First-principles data

Task: estimate the G0W0 from r2SCAN result for CsVO3 (caesium metavanadate) (space group No. 57) (on the r2SCAN structure).
Answer: computed band gap 5.45 eV
When it is measured, the band gap is 3.1 eV (powder, 295 K, diffuse reflectance).

Q: What does r2SCAN+rVV10 give for Cs3U2NpSe9 (space group P-3m1)?
A: The mean Bader basin volume (Cs) is 37.0 Å³, the mean Bader basin volume (U) is 19.5 Å³, the mean Bader basin volume (Np) is 19.9 Å³ and the mean Bader basin volume (Se) is 35.8 Å³.

Task: estimate the r2SCAN meta-GGA result for Sc4IrCu3 (space group P4/mmm).
Answer: field gradient Vzz (Ir) -1.02 ×10²¹ V/m² and field gradient's asymmetry (Ir) 0.00

Task: estimate the r2SCAN+rVV10 result for the Cd (0001)–Sr-ended cubic perovskite-structured SrVO3 (001) interface.
Answer: spacing 3.13 Å

Q: What does HSE06 hybrid DFT give for Tl2RhBr6 (space group No. 225)?
A: The computed band gap is 0.19 eV.

Task: estimate the r2SCAN with HSE06 band edges result for V on Hf's site in cubic Hf3N4 (space group I-43d) (in equilibrium with the phases into which the crystal would decompose).
Answer: formation energy with Fermi level in mid gap 1.39 eV

Q: What does r2SCAN+rVV10 give for ZrP2Se6 (space group No. 146)?
A: The rms displacement at 298 K (Zr, c) is 0.127 Å, the rms displacement at 298 K (Zr, perpendicular to c) is 0.100 Å, the rms displacement at 298 K (P, c) is 0.110 Å, the rms displacement at 298 K (P, perpendicular to c) is 0.103 Å, the rms displacement at 298 K (Se, c) is 0.130 Å and the rms displacement at 298 K (Se, perpendicular to c) is 0.121 Å.

Q: What does r2SCAN meta-GGA give for Ge (001) with a Ni overlayer?
A: The interface energy is 0.24 J/m².

Q: What does r2SCAN meta-GGA give for Ir-193 Mossbauer data on Sr2MgIr2 (space group No. 15)?
A: The quadrupole splitting (Ir) is -2.46 mm/s, the field gradient Vzz (Ir) is -13.9 ×10²¹ V/m² and the field gradient's asymmetry (Ir) is 0.97.

Task: estimate the r2SCAN meta-GGA result for Au-197 Mossbauer data on Zr2TiAuC (space group No. 123).
Answer: quadrupole splitting (Au) -0.57 mm/s, field gradient Vzz (Au) -5.34 ×10²¹ V/m² and field gradient's asymmetry (Au) 0.00

Q: What does r2SCAN meta-GGA give for SrSO4 (space group P21/c) (at 600 K)?
A: The median free path (heat carriers) is 3.7 nm.

Q: What does HSE06 hybrid DFT give for Cr at an interstitial site (Cr_i) in InP (indium(III) phosphide) (remark: further charges may be stable)?
A: The transition level above valence band (+2/+1) is 0.13 eV and the transition level below conduction band (+2/+1) is 1.28 eV.

Task: estimate the HSE06 hybrid DFT result for a substitutional Bi impurity at the In site (Bi_In) in InAs (indium(III) arsenide) (remark: further charges may be stable).
Answer: zero phonon line (electron capture at charge +2) 0.27 eV, relaxation energy (electron capture at charge +2) 0.15 eV, mean phonon energy (electron capture at charge +2) 22 meV, lower bound on the Huang Rhys factor (electron capture at charge +2) 6.9 and classical barrier to nonradiative capture (electron capture at charge +2) 0.02 eV

Task: estimate the r2SCAN+rVV10 result for HgMnSe2 (space group No. 166).
Answer: field gradient Vzz (Hg) 0.10 ×10²¹ V/m², field gradient's asymmetry (Hg) 0.00, quadrupole coupling size (Hg) 0.926 MHz, highest NQR line (Hg) 0.463 MHz and field gradient Vzz (Se) -0.30 ×10²¹ V/m²

Task: estimate the r2SCAN meta-GGA result for Hf2Fe7 (space group No. 12).
Answer: elastic constant (C35) -0.3 GPa

Q: What does r2SCAN meta-GGA give for AgScV2O7 (space group No. 5)?
A: The rms displacement at 298 K (Ag, a) is 0.220 Å, the rms displacement at 298 K (Ag, b) is 0.115 Å, the rms displacement at 298 K (Ag, c) is 0.252 Å, the rms displacement at 298 K (Sc, a) is 0.084 Å, the rms displacement at 298 K (Sc, b) is 0.082 Å and the rms displacement at 298 K (Sc, c) is 0.077 Å.